DFT results

Q: What does r2SCAN give for ZrNiSi2 in Pmc21?
A: The DOS near E_F (about ±0.2 eV) is 0.542 states/eV per atom.

Q: What does PBEsol give for Hf2Ti3N5 in Immm (+3% biaxial strain in the (010) plane, other dimensions held)?
A: The DOS near E_F (about ±0.2 eV) is 0.389 states/eV per atom, the E_strained − E_unstrained is 36.68 meV per atom and the average of the two in-plane principal stresses (tension taken as positive) is 17.90 GPa.

Task: estimate the PBE result for TaNbC2 in P4/mmm.
Answer: DOS near E_F (about ±0.2 eV) 0.332 states/eV per atom and mean carrier speed at the Fermi energy 8.661 10⁵ m/s

Task: estimate the LDA result for RhCu3 in Cmmm (+1.5% biaxial strain in the (001) plane).
Answer: DOS near E_F (about ±0.2 eV) 0.731 states/eV per atom and mean carrier speed at the Fermi energy 3.837 10⁵ m/s

Task: estimate the PW91 result for WCu in P4/nmm (+1.6% biaxial strain in the (100) plane, other dimensions held).
Answer: DOS near E_F (about ±0.2 eV) 0.558 states/eV per atom and mean carrier speed at the Fermi energy 3.898 10⁵ m/s

Task: estimate the PBEsol result for delta-hafnium nitride.
Answer: DOS near E_F (about ±0.2 eV) 0.294 states/eV per atom, mean carrier speed at the Fermi energy 11.31 10⁵ m/s, modulus of rigidity (Hill average) 162.8 GPa, VRH Young's modulus 410.1 GPa, elastic modulus C11 619.6 GPa and elastic modulus C12 117.1 GPa
As measured, it has a shear modulus of 202 GPa (cubic), a Young's modulus of 411 GPa (rock salt), a C11 of 679 GPa (295 K, neutron scattering) and a C12 of 119 GPa (295 K, neutron scattering).

Q: What does PBEsol give for Au4PbSiP2Sb2 in Amm2?
A: The DOS near E_F (about ±0.2 eV) is 0.336 states/eV per atom.

Task: estimate the PBE result for HfNbN2 in P-6m2 (+1.5% biaxial strain in the (0001) plane).
Answer: DOS near E_F (about ±0.2 eV) 0.406 states/eV per atom, mean carrier speed at the Fermi energy 4.268 10⁵ m/s, E_strained − E_unstrained 9.433 meV per atom and average of the two in-plane principal stresses (tension taken as positive) 8.718 GPa

Q: What does optB88-vdW give for MoGeSi in Cmmm (+2.4% uniaxial strain along [001]) (remark: doubtful)?
A: The DOS near E_F (about ±0.2 eV) is 0.139 states/eV per atom.

Task: estimate the r2SCAN result for TaNbAsP in Pmm2 (+1.6% uniaxial strain along [010], other dimensions held).
Answer: DOS near E_F (about ±0.2 eV) 0.137 states/eV per atom

Q: What does r2SCAN give for HfWN2 in P3m1?
A: The DOS near E_F (about ±0.2 eV) is 0.233 states/eV per atom and the mean carrier speed at the Fermi energy is 2.287 10⁵ m/s.

Task: estimate the PW91 result for PbSn in R-3m (-3% biaxial strain in the (10-10) plane).
Answer: DOS near E_F (about ±0.2 eV) 0.533 states/eV per atom and mean carrier speed at the Fermi energy 12.93 10⁵ m/s

Task: estimate the LAK result for NiRu in P4/mmm.
Answer: DOS near E_F (about ±0.2 eV) 1.182 states/eV per atom and mean carrier speed at the Fermi energy 4.210 10⁵ m/s

Q: What does PBE give for Ba2Pd4PBi3 in P4mm?
A: The DOS near E_F (about ±0.2 eV) is 0.567 states/eV per atom.

Q: What does revPBE give for InBi in P63/mmc (remark: doubtful)?
A: The DOS near E_F (about ±0.2 eV) is 0.623 states/eV per atom.

Q: What does WC give for MoCoSi in P-62m (-1.5% uniaxial strain along [11-20])?
A: The DOS near E_F (about ±0.2 eV) is 1.142 states/eV per atom.